DFT results

## Ni7Si3 (C2/m, monoclinic)
DFT (r2SCAN) results
mean atomic volume: 10.6 Å³ per atom

## RuCuO4 (P2/c, monoclinic)
DFT (r2SCAN) results
mean atomic volume: 10.0 Å³ per atom

## ZnCu2Zr3 (Fd-3m, cubic)
DFT (r2SCAN) results
mean atomic volume: 17.4 Å³ per atom

## Ni2Co2MgY (Imm2, orthorhombic)
DFT (r2SCAN) results
mean atomic volume: 14.3 Å³ per atom

## MoNbTe4 (P-6m2, hexagonal)
optB86b-vdW results
mean atomic volume: 25.8 Å³ per atom

## tetradymite Bi2Te2S
r²SCAN+D4 results
mean atomic volume: 32.3 Å³ per atom
experimental value: volume = 32.29 Å³/atom (diffraction)

## Al2Pt2Y (P4/nmm, tetragonal)
DFT (r2SCAN) results
mean atomic volume: 18.2 Å³ per atom

## InBiTe (P-3m1, trigonal)
hybrid DFT (HSE06) results
mean atomic volume: 37.8 Å³ per atom

## PbSc2Te4 (Pnma)
r²SCAN+rVV10 results
mean atomic volume: 30.5 Å³ per atom

## Sn2GaTa5 (I4/mcm, tetragonal)
DFT (r2SCAN) results
mean atomic volume: 18.1 Å³ per atom

## SnHgAg2S4 (Pmn21, orthorhombic)
r²SCAN+rVV10 results
mean atomic volume: 24.3 Å³ per atom

## Be2GeSiP4 (I-4)
DFT (r2SCAN) results
mean atomic volume: 17.1 Å³ per atom

## Cu3AlSe4 (I-42m)
DFT (r2SCAN) results
mean atomic volume: 21.0 Å³ per atom

## In3S4 (P-43m, cubic)
r²SCAN+rVV10 results
mean atomic volume: 27.1 Å³ per atom
experimental value: In3S4 (Fd-3m): volume = 22.02 Å³/atom (diffraction)

## Sc5P3 (P63/mcm, hexagonal)
r²SCAN+rVV10 results
mean atomic volume: 17.8 Å³ per atom

## Pd2GdO4 (I41/a, tetragonal)
DFT (r2SCAN) results
mean atomic volume: 12.1 Å³ per atom

## V3Ca5O13 (P63/m, hexagonal)
DFT (r2SCAN) results
mean atomic volume: 13.8 Å³ per atom

## W2YNaO8 (I-4, tetragonal)
DFT (r2SCAN) results
mean atomic volume: 12.6 Å³ per atom

## Ta2ZrN (P4/nmm, tetragonal)
DFT (r2SCAN) results
mean atomic volume: 15.4 Å³ per atom

## ScInN2 (Pna21)
DFT (r2SCAN) results
mean atomic volume: 14.9 Å³ per atom

## Al2EuS4 (Fddd, orthorhombic)
DFT (r2SCAN) results
mean atomic volume: 22.9 Å³ per atom

## Zn2Cu5Si (I4/mmm, tetragonal)
DFT (r2SCAN) results
mean atomic volume: 12.0 Å³ per atom

## AlB (R3m, rhombohedral)
DFT (r2SCAN) results
mean atomic volume: 11.1 Å³ per atom

## zincblende MgO
hybrid DFT (HSE06) results
mean atomic volume: 11.9 Å³ per atom
experimental value: MgO (Fm-3m): volume = 9.34 Å³/atom (300 K, diffraction)